Calculated properties

L10 CoPt by PBEsol => volume 12.9 Å^3/atom [experiment: volume 13.34 Å³/atom (diffraction)]
Co1 Ga5 Tb1 in P4/mmm, tetragonal, (100) plane strained biaxially by +3.6% by PBE => net spin moment 0.81 μ_B/atom
Cd2 S1 Te1 in P3m1, trigonal, (0001) plane strained biaxially by +2% by PET-OMat-S (machine-learned potential) (remark: without LO-TO splitting) => highest optical phonon frequency at Γ 237 cm-1
Au1 Cu5 Sn6 in P-3m1, trigonal, +1.5% [0001] uniaxial strain by AM05 => average DOS within approximately ±0.4 eV of the Fermi level 0.321 states/eV per atom, energy relative to the unstrained structure 1.855 meV atom⁻¹, tension-positive uniaxial stress 1.938 GPa
In4 S2 Se1 Te1 in P3m1, trigonal, (0001) plane strained biaxially by -1.5% by PBE+D3 (remark: doubtful: the gap is so narrow that the bands may be crossed or inverted) => calculated VBM–CBM gap 0.10 eV
S5 Se3 Sn4 in R3m, rhombohedral, (0001) plane strained biaxially by +0.8% by LDA (remark: doubtful) => hole effective mass (harmonic mean over directions) 0.982 m_0
LiCuBr2 in P-4m2, +1.5% biaxial strain in the (001) plane by PBE+D3(BJ) => lattice parameter a 4.189 Å, cell length c 4.999 Å, calculated density 4.359 g/cm³, mean NN distance 2.490 Å, shortest Li–neighbor distance in the first coordination shell 2.490 Å, longest Li bond length in the first coordination shell 2.490 Å
B2 YZn in Pm-3m by PW91 (remark: without LO-TO splitting) => highest optical phonon frequency at Γ 139 cm-1
Mo4 Se3 Te5 in Pm, monoclinic by LDA => average DOS within approximately ±0.4 eV of the Fermi level 0.346 states/eV per atom
O7 Sc2 Si1 Ti1 in Cm, monoclinic by rigid-ion Morse (force field) => volume 12.5 Å^3/atom
alpha-tellurium dioxide, (100) plane strained biaxially by +1.5% by PET-OMAD-S (machine-learned potential) => volume 14.6 Å^3/atom [experiment: unstrained TeO2 (P41212): volume 14.70 Å³/atom (diffraction)]
Hf2ZrTiO8 in Pmm2, -1% biaxial strain in the (001) plane by PBEsol => calculated min. direct gap 3.586 eV
BiAsS3, sheet by TPSS => calculated VBM–CBM gap 1.47 eV
Sc2GaAl3N6 in Cm, +1% uniaxial strain along [100] by PBEsol => volume 9.6 Å^3/atom
As1 Cu1 Na1 in P63/mmc, hexagonal by PET-MAD-S 1.6 (machine-learned potential) => E_f -0.31 eV per atom
Mg2TiGeO6 in R3, +1.6% biaxial strain in the (0001) plane by rigid-ion Morse (force field) => volume 10.5 Å^3/atom
La5AgPb3 in P63/mcm, +0.8% biaxial strain in the (10-10) plane by r2SCAN => volume 32.9 Å^3/atom
B1 Cr3 Dy3 in Fdd2, orthorhombic by PBE => E_f 0.43 eV per atom
As1 B1 P1 Sb1 in R3m, rhombohedral by PBEsol => E_f -0.01 eV per atom
HfMoN2 in P-6m2, +2% biaxial strain in the (0001) plane by PET-MAD-S 1.6 (machine-learned potential) => energy relative to the unstrained structure 14.10 meV atom⁻¹, mean in-plane stress (negative in compression) 10.32 GPa
Cs2PbSnCl6 in P4/mmm by MACE-MPA-0 (machine-learned potential) => elastic stiffness coefficient c44 6.91 GPa, polycrystalline Poisson's ratio ν (Hill average) 0.296, longitudinal sound velocity v_l (polycrystalline) 3.181 km/s, transverse sound velocity v_t of the polycrystalline aggregate 1.713 km/s, Debye temperature from elastic constants 171.0 K
C1 Co1 Mn1 Te1 in Pmn21, orthorhombic by PBEsol => calculated VBM–CBM gap 0.00 eV
C2 Ge2 Si3 Sn1 in Cm, monoclinic by PBEsol => calculated VBM–CBM gap 0.00 eV
lithium bismuthate in R-3, rhombohedral by PBEsol => low-frequency dielectric constant 14.2